Computed values

formula & symmetry & functional & heat of formation [eV atom⁻¹] & measured \\
\hline
Ni5In2Si6O20 & P-1 & r2SCAN+U & -2.33 & - \\
MnCl3 & C2/c & r2SCAN+U+rVV10 & -1.18 & - \\
Na3Cr2H9 & R3 & DFT (r2SCAN) & -0.13 & - \\
Bi2Se3 & P6_3cm & r2SCAN+rVV10 & -0.34 & Bi2Se3 (R-3m): formation enthalpy -139.6 kJ/mol (powder, 298 K, EMF of concentration cells) \\
Mn3CBi & Pm-3m & DFT (r2SCAN) & 0.04 & - \\
Li2CuNiO4 & I-4m2 & DFT (r2SCAN) & -1.38 & - \\
CoFe4Al3O12 & R3 & r2SCAN+U & -2.24 & - \\
Ba2Mn2SnAs4 & P-4m2 & r2SCAN+rVV10 & -0.87 & - \\
Ag4CoO4 & P4_2/nmc & DFT (r2SCAN) & -0.27 & - \\
FePdOCl3 & Cm & r2SCAN+U+rVV10 & -0.80 & - \\
ZnCr2S4 & Imma & DFT (r2SCAN) & -1.01 & - \\
CsRbMgPb & P4/nmm & DFT (r2SCAN) & -0.18 & - \\
ScZnIn & P6_3mc & DFT (r2SCAN) & -0.48 & - \\
CdSb2O6 & P6_3/mcm & DFT (r2SCAN) & -1.51 & - \\
Li2Sr3CuP3 & P-62m & r2SCAN+rVV10 & -1.02 & - \\
ZnF2 & I-42d & r2SCAN+U & -2.41 & ZnF2 (P42/mnm): formation enthalpy -764.4 kJ/mol, or -2.641 eV/atom (298 K, fluorine bomb calorimetry) \\